crystal	symmetry	system	method	average volume per atom [A^3/atom]	measured
ordered SrZr0.5Ti0.5O3	I4/m, tetragonal	-	r2SCAN+rVV10	12.8	-
La2AlGaO6	R-3	at 20 GPa	GGA-PBE	10.6	-
MgO	Fm-3m	-	LDA	9.2	volume 9.44 Å³/atom (diffraction)
InGaAlSb3	P3m1	-	GGA-PBE	32.4	-